DFT results

When MoSeTe (space group P-3m1, no. 164) (same cell size and shape as ZrSeTe) is calculated with HSE06 hybrid DFT, the calculated bandgap energy is 0.0 eV.
We ran BLYP on La3In2 (space group Immm, no. 71) (-3.6% biaxial strain parallel to (010)) (remark: doubtful: it relaxed to a cell whose proportions differ from the given one's by over 8%) and found that its volume is 34 Å3/atom.
We ran r2SCAN meta-GGA on ZnAlBiTe (space group R3m, no. 160) (same cell size and shape as ZnAlSbTe) and found that its calculated direct band gap is 0.953 eV.
When Ca2RhPt3 (space group R-3m, no. 166) is calculated with r2SCAN meta-GGA, the volume is 18 Å3/atom.
When InPS2Se2 (space group C2, no. 5) is calculated with PET-OMAD-S+D3(BJ) (machine-learned potential) (remark: without LO-TO splitting), the highest phonon wavenumber at q = 0 (without LO–TO splitting) is 535 cm-1.
We ran HSE06 hybrid DFT on ordered Sc0.5Ga0.5N (space group P2/m, no. 10) (+2.4% biaxial strain parallel to (100)) (remark: without LO-TO splitting) and found that its highest phonon wavenumber at q = 0 (without LO–TO splitting) is 718 cm-1.
When rock-salt calcium monoselenide (uniaxial strain ε = +0.5% along [111]) is calculated with DFT-LDA, the strain energy is 0.137 meV atom⁻¹ and the uniaxial normal stress (compression negative) is 0.376 GPa.
When ordered In0.6Ga0.4As0.2Sb0.8 (space group R3m, no. 160) is calculated with PET-OMAD-S (machine-learned potential), the incompressibility is 44 GPa.
When MoCrN (space group P4/nmm, no. 129) is calculated with HSE12s (remark: without LO-TO splitting), the highest phonon wavenumber at q = 0 (without LO–TO splitting) is 591 cm-1.
We ran rMS-RPBEl on TaMo5 (space group Cmmm, no. 65) ((001) in-plane biaxial strain of +2%, no out-of-plane cell relaxation) and found that its average DOS within approximately ±0.2 eV of the Fermi level is 0.511 states/eV per atom.
When VFeIrPt (space group Pmmm, no. 47) is calculated with MACE-MPA-0 (machine-learned potential), the volume is 14 Å3/atom.
We ran r2SCAN meta-GGA on mercury(II) selenide (HgSe) (space group R3m, no. 160) and found that its mass density is 7.849 g/cm^3, its mean NN distance is 2.677 angstrom, its unit-cell parameter a is 4.374 angstrom, its c-axis length is 64.26 angstrom and its average nearest-neighbor distance at the 4-coordinate Hg site is 2.678 angstrom. Measurements on HgSe (zincblende, F-43m) find a density of 8.24 g/cm³ (calculated from unit cell).
We ran r2SCAN+D3(BJ)-ATM on Ba4SbCl5 (space group Immm, no. 71) and found that its static dielectric constant ε_0 is 9.
We ran r2SCAN meta-GGA on Cs3KSe2 (space group P-4m2) and found that its hole effective mass m_h* harmonically averaged over directions is 2.108 m₀.
When orthorhombic gallium sesquiselenide is calculated with r2SCAN meta-GGA, the volume is 25 Å3/atom. Experimentally, Ga2Se3 (Cc) has a volume of 24.56 Å³/atom (diffraction).
When CaRhAl4Si2 (space group P4/mmm, no. 123) is calculated with HSE06 hybrid DFT, the calculated bandgap energy is 0.0 eV.
We ran PET-OMat-S (machine-learned potential) on Hf2CrN (space group Immm, no. 71) and found that its modulus of rigidity (Hill average) is 63.02 GPa, its Young's modulus E in the Hill approximation is 165.6 GPa, its Poisson's ratio (Hill) is 0.314, its longitudinal acoustic velocity (polycrystalline average) is 4.501 km/s, its transverse sound velocity v_t of the polycrystalline aggregate is 2.346 km/s and its Debye characteristic temperature from elastic data is 314.6 K.
When TaWSe3S (space group Pm) (-1.5% biaxial strain in the (001) plane) is calculated with rVV10 (remark: doubtful: the cells may differ in a second way, such as a distortion that only some of them made, so their differences needn't come from the stated change), the lowest ω_opt(Γ) (< 0 if imaginary) is 33.46 cm-1.
We ran r2SCAN meta-GGA on B2 VRu (space group Pm-3m) and found that its volume is 13 Å3/atom. Experiment gives VRu (Pm-3m) a volume of 13.50 Å³/atom (diffraction).
When La2Ir2Au (space group Immm) is calculated with vdW-DF-cx, the average DOS within approximately ±0.2 eV of the Fermi level is 0.692 states/eV per atom.
When Au8MnCu3 (space group C2/m, no. 12) is calculated with SevenNet-0 (machine-learned potential), the modulus of rigidity (Hill average) is 18.22 GPa, the Young's modulus E in the Hill approximation is 52.26 GPa, the highest Γ-point phonon frequency of the simulation cell is 176.3 cm-1, the Poisson's ratio (Hill) is 0.434, the longitudinal acoustic velocity (polycrystalline average) is 3.183 km/s and the transverse sound velocity v_t of the polycrystalline aggregate is 1.085 km/s.
When Nb2Ru (space group P-3m1, no. 164) (at p = 6 GPa) is calculated with DFT (PBEsol) (remark: without LO-TO splitting), the highest phonon wavenumber at q = 0 (without LO–TO splitting) is 259 cm-1.
We ran HSE06 hybrid DFT on SrZrCu2 (space group P4/mmm, no. 123) (remark: without LO-TO splitting) and found that its highest phonon wavenumber at q = 0 (without LO–TO splitting) is 164 cm-1.
When Hf2Pt3 (space group I4/mmm, no. 139) is calculated with DFT-LDA, the average DOS within approximately ±0.2 eV of the Fermi level is 0.440 states/eV per atom.
We ran evGW0@PBEsol on NaLi3TiS4 (space group P-43m, no. 215) and found that its calculated direct band gap is 5.803 eV.
We ran r2SCAN meta-GGA on triiron silicide (Fe3Si) (space group Fm-3m, no. 225) (uniaxial strain ε = -1.2% along [110]) and found that its volume is 11 Å3/atom. In experiments on unstrained Fe3Si (Fm-3m), the volume is 11.34 Å³/atom (diffraction).
We ran DFT (PBEsol) on AuScO2 (space group R-3m, no. 166) and found that its Debye characteristic temperature from elastic data is 322.5 K.
When LuCo3B2 (space group P6/mmm) is calculated with r2SCAN meta-GGA, the volume is 10 Å3/atom. Measurements on it find a volume of 10.77 Å³/atom (diffraction).
We ran DFT (PBEsol) on Mg2Co3Ga (space group R-3m, no. 166) (+1% biaxial strain parallel to (0001)) (remark: without LO-TO splitting) and found that its highest phonon wavenumber at q = 0 (without LO–TO splitting) is 339 cm-1.
When ordered In0.5Ga0.5P0.75Sb0.25 (space group Amm2, no. 38) is calculated with HSE06 hybrid DFT, the ΔE_f is -0.3 eV/atom.
We ran mBEEF on IrAgCu2 (space group Pmm2, no. 25) and found that its average DOS within approximately ±0.2 eV of the Fermi level is 0.734 states/eV per atom and its mean Fermi speed is 3.558 10⁵ m/s.
When ordered K0.5Na0.5PbBr3 (space group R3, no. 146) (uniaxial strain ε = +2.4% along [1-100]) is calculated with DFT (PBEsol), the lowest ω_opt(Γ) (< 0 if imaginary) is 37.58 cm-1, the average ε_∞ is 4.239 and the long-wavelength index of refraction (isotropic average) is 2.059.